Crystal  Symmetry  System  Theory  Remark  Result  experiment
Au7Ir3Zr5(010) slab  Cm, #8  -  r2SCAN  -  surface energy 1.4 J/m²  -
Cd2ZnBeS4  Pc  -  HSE06  -  theoretical least direct gap 3.14 eV; theoretical band gap with spin-orbit coupling 3.12 eV  -
Al2O6W  P-31m, #162  -  r2SCAN  -  energy of formation -2.8 eV per atom  -
InLu2Si2  P4/mbm, #127  -  r2SCAN  -  shear modulus 55 GPa; Young's modulus 135 GPa  -
CMoTa  P4/nmm, #129  -  revTPSS  -  density 12.58 g/cm³; states at Fermi level 0.59 per eV per atom  -
KAgSnTe2  Pnma  (101) surface  r²SCAN+rVV10  -  surface energy 0.3 J/m²  -
Ba2C12CsLaPt2Zn2  P-3m1, #164  -  r2SCAN  -  density 6.19 g/cm³; energy above competing phases -1 meV/atom; cohesive energy 6.05 eV/atom; states at Fermi level 0.29 per eV per atom  -
Cs2BaAu4  Immm  -  r2SCAN  -  volume 35 Å³ per atom  -
Fe2P-type O2Zr  -  -  r2SCAN  -  theoretical least direct gap 2.29 eV  O2Zr (monoclinic, P21/c): smallest direct gap = 5.3 eV (electron energy loss spectroscopy)
Ba2HgNa2Po2Te  R-3m, #166  neutral point defect V_Te  r²SCAN+rVV10  -  change of the net moment by a vacancy 0.00 μB  -
CuKS4Sc2  Cmcm, #63  -  HSE06  -  theoretical band gap 1.7 eV  -
Li2MgN4Zr2(0001) slab  R-3m, #166  -  r2SCAN  -  surface energy 0.5 J/m²  -
Al2N2Ti  P-6m2, #187  -  r2SCAN  -  density 3.92 g/cm³; energy above competing phases 340 meV/atom; cohesive energy 5.45 eV/atom; states at Fermi level 0.17 per eV per atom  -
ordered PdSn0.5Ge0.5  P21/m, #11  -  r2SCAN  -  theoretical band gap 0.0 eV  -
KSc5Ir4Au2  P4/mmm  -  r2SCAN  -  density 10.66 g/cm³; cohesive energy 5.62 eV/atom; states at Fermi level 0.254 per eV per atom  -
AlSiY2  Amm2, #38  -  r2SCAN  -  shear modulus 57 GPa; Young's modulus 138 GPa  -
ordered Ba0.5Sr0.5ThSc2PtGeN  Pmma, #51  -  r2SCAN  -  surface energy of the lowest termination of the easiest face 0.22 J/m²; work function of the lowest termination of the easiest face 2.30 eV  -
Ga2Ge5Ni4(01-15) slab  R-3m, #166  NSP calculation  r2SCAN  -  work function 4.5 eV  -
AlCo2Nd  C2/m, #12  -  r2SCAN  4f moments left out  largest atomic moment 1.78 μB; magnetisation 0.00 T; size of the spin polarisation at Fermi level 0.00 %; lead of parallel spins over the best other order -17 meV per magnetic atom  -
beta-BMo(111) slab  -  slab: large  r2SCAN  -  adsorption energy of F by r2SCAN -0.76 eV  -
AgIn5Rh4  P4/m, #83  -  a learned potential, on a structure that the potential relaxed and DFT didn't  -  volume by a learned potential, on a structure that it relaxed and DFT didn't 16.72 Å³ per atom; formation energy by a learned potential, on a structure that it relaxed and DFT didn't -0.422 eV per atom; energy above rivals by a learned potential, on a structure that it relaxed and DFT didn't 35 meV per atom  -
CoLi2N  P-3m1, #164  -  r²SCAN, with faces that a learned potential relaxed and DFT didn't  -  formation energy of a 5 nm particle, from slabs that a learned potential relaxed and DFT didn't -0.307 eV per atom  -
Mo3N6O6Sr3Y2(100) slab  Ia-3, #206  -  r2SCAN  may be polar  surface energy 1.5 J/m²  -
SbSeSi2Zr2  P4/nmm, #129  -  r2SCAN  -  net moment 0.0 μB per atom  -
HfW3C4  R3m  -  r2SCAN  -  density 15.03 g/cm³; energy above competing phases 103 meV/atom; cohesive energy 7.89 eV/atom; states at Fermi level 0.20 per eV per atom  -
In4GaTe5  Cmcm  -  r²SCAN+rVV10  -  density 5.56 g/cm³; energy above competing phases 8 meV/atom; cohesive energy 3.04 eV/atom  -
CdN2Sn  R-3m, #166  -  r²SCAN+rVV10  -  theoretical least direct gap 0.70 eV  -
Bi2O12S3  C2/c, #15  -  r2SCAN  -  net moment 0.0 μB per atom  -
CsBaSb  P4/nmm  -  HSE06+D3  -  energy of formation -0.9 eV per atom  -
Bi11O42Te4W4Y  P1, #1  -  r²SCAN+U  -  energy of formation -1.7 eV per atom  -
B2F6Te  P21, #4  -  r²SCAN+rVV10  -  energy above competing phases 35 meV/atom  -
BiPr2Pt2Y3  I-42m, #121  -  PBEsol  -  energy of formation -0.9 eV per atom  -